Simulation summary

compound & space group & system & experiment & functional & remark & result \\
\hline
Pd$_7$Ti & No. 225 & biaxially strained by +3% in the (001) plane, cell otherwise fixed & - & r²SCAN & without LO-TO splitting & highest phonon wavenumber at q = 0 (without LO–TO splitting) 202 cm⁻¹ \\
Ge$_3$S$_5$Se & No. 8 & under biaxial strain of +2% in the (001) plane & - & r²SCAN+rVV10 & - & atomic volume 20.9 A^3/atom \\
Mg$_2$Be$_2$Se$_3$S & No. 8 & - & - & HSE & - & calculated smallest direct gap 3.747 eV; hole effective mass m$_h$* harmonically averaged over directions 0.521 m_e \\
SnCaAg$_2$Se$_4$ & No. 121 & - & - & SevenNet-l3i5 (machine-learned potential) & - & C44 9.61 GPa; polycrystalline Poisson's ratio ν (Hill average) 0.419; aggregate compressional wave velocity V$_P$ 3.023 km/s; polycrystalline transverse sound velocity 1.130 km/s; Debye characteristic temperature from elastic data 122.5 K \\
Ga$_5$InP$_3$Sb$_3$ & No. 156 & - & - & GAM & doubtful: differences from other cells or methods may come from unequal k-meshes, smearings or other settings & frequency of the lowest Γ-point optical mode (negative values denote imaginary frequencies) 28.93 cm⁻¹ \\
HgMgSe2 & Pmc21 & +3.6% biaxial strain in the (001) plane & - & r²SCAN & without LO-TO splitting & highest phonon wavenumber at q = 0 (without LO–TO splitting) 262 cm⁻¹ \\
1T-PdSe$_2$ & - & +0.75% [0001]/[1$\bar{1}$00] shear strain & - & revTPSS & - & electronic DOS in a window of about ±0.2 eV centered on the Fermi energy 0.398 states/eV per atom; average Fermi velocity 5.463 10⁵ m/s; strain energy 0.084 meV/atom; shear stress 0.148 GPa \\
AlAgIrMg & No. 216 & - & - & GGA-PBEsol & - & electronic DOS in a window of about ±0.2 eV centered on the Fermi energy 0.353 states/eV per atom; average Fermi velocity 8.433 10⁵ m/s; modulus of rigidity (Hill average) 45.89 GPa; modulus of elasticity (Hill average) 124.4 GPa; C11 168.7 GPa; C12 130.8 GPa \\
WCa$_3$O$_6$ & No. 12 & uniaxial [100] strain of +1.5% & unstrained WCa3O6 (P21/c): band gap = 3.6 eV (powder, diffuse reflectance) & HSE & - & calculated E$_{gap}$ 4.58 eV \\
Au$_3$Cr & No. 221 & - & - & GGA-PBEsol & not the ground state & incompressibility 157 GPa \\
NiMn$_2$Si & No. 123 & - & - & PET-OMat-S (machine-learned potential) & - & incompressibility 161 GPa \\
PdBaGe$_3$ & No. 107 & uniaxial [110] strain of -2% & - & r²SCAN & without LO-TO splitting & highest phonon wavenumber at q = 0 (without LO–TO splitting) 206 cm⁻¹ \\